Simulation summary

Task: estimate the optB86b-vdW result for AgTe3 [Im-3m, No. 229].
Answer: computed band gap 0.0 eV
Measurements on AgTe3 (phase not stated) find a band gap of 0 eV (a metal, no gap).

Task: estimate the r²SCAN result for BaGe7P12 [R-3].
Answer: volume 22 Å³ per atom

Task: estimate the r²SCAN result for In2Sn2Te5 [P-3m1, No. 164].
Answer: density 6.25 g/cm³, energy above competing phases 47 meV/atom, cohesive energy 2.84 eV/atom and states at Fermi level 0.16 per eV per atom

Q: What does r²SCAN give for HgAs2O6 [P-31m, No. 162]?
A: The volume is 12 Å³ per atom.
Experimentally, it has a volume of 11.28 Å³/atom (293 K, diffraction).

Task: estimate the r2SCAN+rVV10 result for YAgTe2 [P3m1].
Answer: density 5.99 g/cm³ and cohesive energy 4.18 eV/atom
Measurements on it find a density of 6.6 g/cm³ (trigonal, CuScS2 type, X-ray).

Task: estimate the r²SCAN result for PdB [Fm-3m, No. 225].
Answer: volume 11 Å³ per atom

Task: estimate the HSE06 with spin-orbit coupling result for CuInSi2As4 [I-4, No. 82].
Answer: excess of the least direct gap over the band gap by HSE06 with spin-orbit coupling 0.08 eV and narrowing of HSE06's band gap by spin-orbit coupling 0.06 eV

Task: estimate the r2SCAN with independent particles and HSE06's gap result for Hg6(PF6)Te4F3 [P3m1, No. 156].
Answer: electronic permittivity by independent particles 5.05, Abbe number 7.4, spread of the onset of absorption between polarisations 0.01 eV, limiting solar efficiency of a film 500 nm thick 3.6 % and absorption coefficient at 589 nm 0.00 per μm

Task: estimate the PBEsol with the coupling to phonons result for Hf2Ta3Re [R-3m, No. 166].
Answer: Sommerfeld coefficient γ 28.01 mJ/(mol K²)

Task: estimate the r²SCAN result for tetragonal Na3PO4.
Answer: static dielectric constant 7

Q: What does r²SCAN give for double perovskite Cs2NaInCl6?
A: The electronic permittivity by r2SCAN is 2.81.

Task: estimate the r2SCAN+rVV10 result for K2TiO2F2 [Fmm2, No. 42].
Answer: density 3.25 g/cm³, energy above competing phases 24 meV/atom and cohesive energy 5.17 eV/atom